Calculated properties

Compound  Symmetry  Theory  Result  measured
ZrNbO4  C2/m  r2SCAN  max. atomic moment 0.44 μB; magnetization 0.16 T  -
MnTiO3 (manganese titanium oxide)  R3c  r2SCAN  max. atomic moment 4.06 μB; magnetization 0.00 T; FM stabilisation energy against the most favourable competing order -43 meV per magnetic atom  ordered moment 3.9 μB (for Mn, 2 K, neutron diffraction)